Within PBE0, Ba2YInTe5 (Cmc2_1) (structure relaxed with r2SCAN+rVV10) is found to have a calculated energy gap of 2.02 eV. When it is measured, the band gap is 1.36 eV (powder, diffuse reflectance).
chalcopyrite AgGaSe2 (I-42d) was studied in LAK, where its calculated energy gap equals 1.14 eV. Measurements on it find a band gap of 1.83 eV (direct).
Within CAM-B3LYP, Tl2Cu2SnS4 (Ibam) (r2SCAN-optimized structure) is found to have a calculated energy gap of 3.57 eV. Measurements on Tl2Cu2SnS4 (Ibam) find a band gap of 1.4 eV (powder).
Within HSE06 with spin-orbit coupling, ilmenite-type NaBiO3 (r2SCAN-optimized structure) is found to have a calculated energy gap of 2.67 eV. Experiment gives it a band gap of 2.6 eV.
green phase BaHo2CuO5 was studied in HSE06 (remark: 4f levels left out), where its calculated energy gap equals 3.77 eV.
Ag2WO4 (Pnn2) was studied in r2SCANh, where its calculated energy gap equals 3.00 eV. Measurements on it find an optical gap of 3.22 eV (at an unstated temperature, on a commercial sample).
GdN (Fm-3m) was studied in BLYP, where its calculated energy gap equals 0.20 eV. In the lab, GdN (Fm-3m) shows a band gap of 0.95 eV (film, 95 nm, optical absorption).
Within MS2, infinite-layer LaNiO2 is found to have a calculated energy gap of 0.00 eV.
rock salt PbTe (Fm-3m) (structure relaxed with r2SCAN+rVV10) was studied in r2SCAN0, where its calculated energy gap equals 1.90 eV. As measured, it has a band gap of 0.3 eV (approximate).
BaLa2In2S7 (Pbam) was studied in HSE06, where its calculated energy gap equals 2.30 eV.
OsAl2 (I4/mmm) was studied in LAK, where its calculated energy gap equals 0.66 eV.
Within LDA, A-type Ce2O3 is found to have a calculated energy gap of 0.00 eV. Experimentally, it has a band gap of 2.4 eV (optical measurement).
Within G₀W₀@r2SCAN, Na2Te (Fm-3m) (structure relaxed with r2SCAN+rVV10) is found to have a calculated energy gap of 4.01 eV.
Ag2PdO2 (Immm) was studied in HSE06, where its calculated energy gap equals 0.99 eV.
Within r2SCAN+rVV10, perovskite KMgF3 (Pm-3m) is found to have a calculated energy gap of 8.33 eV.
β-K3AlF6 was studied in revTPSS, where its calculated energy gap equals 6.89 eV.
M'-YTaO4 (r2SCAN-optimized structure) was studied in HSE06, where its calculated energy gap equals 5.70 eV. As measured, it has an optical gap of 5.1 eV (at an unstated temperature, from absorption and luminescence, on a powder).
Within AM05, δ-NaAsSe2 is found to have a calculated energy gap of 1.22 eV. In experiments on NaAsSe2 (gamma, monoclinic Pc), the band gap is 1.87 eV (powder, 300 K, diffuse reflectance).
melilite-type Sr2CdGe2OS6 (r2SCAN-optimized structure) was studied in B3LYP, where its calculated energy gap equals 3.86 eV. In experiments on it, the band gap is 2.95 eV (optical).
Cs2CdGe3Se8 (P2_12_12_1) was studied in HSE06, where its calculated energy gap equals 2.65 eV. Measurements on Cs2CdGe3Se8 (P212121) find a band gap of 2.49 eV (orthorhombic).
orthorhombic YFeO3 (Pnma) (on the r2SCAN+U structure) was studied in r2SCANh, where its calculated energy gap equals 3.10 eV. Measurements on YFeO3 (Pnma) find a band gap of 2.6 eV (n-type).
BaCu2GeS4 (P3_121) was studied in r2SCANh, where its calculated energy gap equals 2.27 eV. Experimentally, BaCu2GeS4 (P3121) has a band gap of 2.47 eV (powder).
Within RPBE, full-Heusler Ru2TiSi is found to have a calculated energy gap of 0.00 eV. Experiment gives it a band gap of 0.24 eV (polycrystal).
spinel Fe2GeO4 (lattice parameters and atomic positions from r2SCAN+U) was studied in B3LYP, where its calculated energy gap equals 2.54 eV. Experimentally, Fe2GeO4 (Fd-3m) has an optical gap of 2.3 eV (spinel, single crystal, approximate, optical absorption edge).
AuTeI (P2_1/c) was studied in HSE06, corrected for spin-orbit coupling, where its calculated energy gap equals 1.53 eV. When AuTeI (P21/c) is measured, the optical gap is 0.9 eV (approximate value, spectral reflectance).
Yb2CdS4 thiospinel (r2SCAN-optimized structure) was studied in HSE06, where its calculated energy gap equals 2.13 eV. Experiment gives it a band gap of 2.5 eV (spinel).
Within optB86b-vdW, K2Ca(CO3)2 (R-3m) is found to have a calculated energy gap of 4.51 eV.
Within PBE+U, Mn3Al2Si3O12 (Ia-3d) is found to have a calculated energy gap of 3.84 eV.
Within r2SCAN0, rock-salt BaO (Fm-3m) (on the r2SCAN structure) is found to have a calculated energy gap of 4.27 eV. When it is measured, the band gap is 3.98 eV (NaCl structure, 2 K, direct, at X).
chalcopyrite CdGeP2 (I-42d) was studied in r2SCAN, where its calculated energy gap equals 1.23 eV. Experiment gives it a band gap of 1.8 eV (chalcopyrite, 298 K).
alpha-CsPbCl3 (structure relaxed with r2SCAN+rVV10) was studied in an optimally tuned hybrid with spin-orbit coupling, where its calculated energy gap equals 2.35 eV.
CsErZnSe3 (Cmcm) was studied in r2SCAN (remark: 4f levels left out), where its calculated energy gap equals 2.68 eV. Experiment gives it an optical gap of 2.56 eV (for the face normal to the 10.9 Å axis, at an unstated temperature, by optical absorption, on a single crystal).